First-principles data

We ran EAM (force field) on AgCu8 in P-31m (+1% uniaxial strain along [1-100], other dimensions held) and found that its energy relative to the unstrained structure is 0.837 meV per atom and its uniaxial stress (tension positive) is 2.112 GPa.
We ran PBEsol+DMFT on FeIr2Ga in Fm-3m (at 6 gigapascals) and found that its max. long-lived d moment (PM state) is 2.872 μB and its largest unscreened (instantaneous) d-shell local moment is 3.017 μB.
We ran r2SCAN on Ti2VSi2 in P4/mbm and found that its mass density is 4.657 g/cm³, its average distance from each atom to its closest neighbor is 2.454 Å, its lattice parameter along the a axis is 6.450 Å, its lattice parameter c is 3.477 Å and its avg. NN distance at the Ti site (6 neighbors) is 2.586 Å.
When LaYAl2O6 in Imm2 is calculated with PBEsol, the mass density is 5.990 g/cm³, the average distance from each atom to its closest neighbor is 1.979 Å, the lattice parameter along the a axis is 5.284 Å, the unit-cell parameter b is 7.464 Å, the lattice parameter c is 5.310 Å and the avg. NN distance at the Y site (5 neighbors) is 2.333 Å.
We ran PET-OMat-S (machine-learned potential) on Nb3VCr2Co2 in Cmcm and found that its speed of sound (shear waves, polycrystal) is 2.553 km/s and its θD from elastic constants is 354.9 K.
When Hg5ZnS4TeSe in Pm is calculated with PBEsol, the atomic volume is 26.3 A^3/atom.
In experiments on unstrained PuGa2 (AlB2 type, P6/mmm), the density is 9.77 g/cm³ (X-ray). In experiments on unstrained PuGa2 (P6/mmm), a = 4.248, c = 4.12 Å. When PuGa2 in P6/mmm (+2.25% biaxial strain in the (11-20) plane) is calculated with PBEsol, the lattice parameter along the a axis is 4.570 Å, the lattice parameter c is 3.333 Å, the mass density is 10.77 g/cm³, the average distance from each atom to its closest neighbor is 2.751 Å, the shortest Ga–X distance (X in the first shell) is 2.587 Å and the longest Ga–neighbour distance in the first coordination sphere is 2.667 Å.
When CsRb3P2Br10 in Pmm2 (at 0.5 gigapascals) is calculated with DD-PBE0+SOC, the calculated smallest direct gap is 4.375 eV.
When Nd2FeCoO6 in P4/mmm is calculated with PBEsol, the lattice parameter along the a axis is 3.767 Å, the lattice parameter c is 7.444 Å, the mass density is 7.850 g/cm³ and the average distance from each atom to its closest neighbor is 2.017 Å.
We ran r2SCAN on Rh3Zn2Sb in P-3m1 (-2.4% uniaxial strain along [11-20]) and found that its average transverse strain is 1.240 %.
When TaTi2S2Se4 in Cm (-1.5% biaxial strain in the (001) plane) is calculated with BEEF-vdW, the mean density of states in a window of roughly ±0.2 eV centred on EF is 0.434 states/eV per atom.
When K2Al3 in I4/mmm is calculated with HSE06, the calculated band gap is 0.53 eV.